| Compound | Space group | Case | Method | Computed E_gap [eV] | observed |
|---|---|---|---|---|---|
| ordered AlP0.5As0.5 | No. 160 | (11-20) surface plane, 17.7 Å thick layer | r2SCAN meta-GGA | 1.30 | - |
| ZrTa2Au | Ama2 | - | DFT (PBEsol) | 0.00 | - |
| MgHfN2 | I-42d | - | LAK | 3.20 | - |
| ordered Hg0.4Zn0.6S0.8Se0.2 | No. 44 | (010) surface plane, 4.0 Å thick layer | r2SCAN+D4 | 1.84 | - |
| RuO2 (ruthenium dioxide) | No. 136 | (001) surface plane, 6.2 Å thick layer | vdW-DF-C09 | 0.00 | bulk RuO2 (rutile, P42/mnm): band gap 0 eV (metallic, no gap) |
| Al3 As5 Ga2 In1 P1 | No. 8 | - | HSE06@PBE | 1.78 | - |
| hcp thallium | - | (0001) surface plane, 11.1 Å thick layer | DFT (PBEsol) | 0.00 | bulk Tl (P63/mmc): band gap 0 eV (a metal, no gap) |
| alpha-SnO | P4/nmm | - | PBEsol+D3(BJ) | 0.00 | band gap 0.7 eV (indirect, approximate) |
| Ge1 O4 Ti1 | No. 65 | (010) surface plane, 12.9 Å thick layer | r2SCAN meta-GGA | 1.80 | - |
| ordered Cd0.6Hg0.4S0.2Te0.8 | No. 8 | - | PBE+D3 | 0.00 | - |
| SnSi2Ge3 | Imm2 | (010) surface, 12.1 Å film, hydrogen-capped | HSE06@PBE | 1.17 | - |
| Al3 Ni2 | No. 166 | (10-11) surface plane, 9.5 Å thick layer | DFT (PBE) | 0.00 | - |
| Co1 Fe1 | No. 11 | (010) surface plane, 4.0 Å thick layer | DFT (PBEsol) | 0.00 | bulk Co1 Fe1 (phase not stated): band gap 0 eV (metallic, no gap) |
| graphite (carbon) | No. 194 | freestanding sheet, 1 ML | rVV10 | 0.00 | C (P63/mmc): band gap 0.0 eV (film, 1 layer, electrical transport in field-effect transistors) |
| O4 Rh1 Ta1 | No. 109 | - | HSE06@PBE | 2.76 | - |
| Zn5SSe2Te2 | Cm | - | HSE06@PBE | 1.71 | - |
| Sb2 Sn1 Te4 | No. 166 | freestanding sheet, number of layers: 2 | DFT-LDA | 0.32 | - |
| Si2 Sn1 | No. 141 | (101) surface plane, 4.0 Å layer with hydrogen surface passivation | DFT (PBEsol) | 1.16 | - |
| Ag2F | P-3m1 | (10-10) surface, 10.0 Å film | DFT (PBE) | 0.00 | bulk Ag2F (P-3m1): band gap 0 eV (a metal, no gap) |
| Cd3 Se1 Te2 | No. 44 | (010) surface plane, 13.8 Å thick layer | DFT (PBE) | 1.06 | - |
| PtNiGe2 | Pmn21 | (010) surface, 11.2 Å film | DFT (PBE) | 0.00 | - |
| Ge1 In2 Te4 | No. 160 | - | DFT-LDA | 0.00 | - |
| rock-salt MgS | Fm-3m | (110) surface, 5.5 Å film | DFT (PBEsol) | 0.76 | - |
| In3AsSb2 | Imm2 | (100) surface, 4.6 Å film | PBEsol+D3 | 1.21 | - |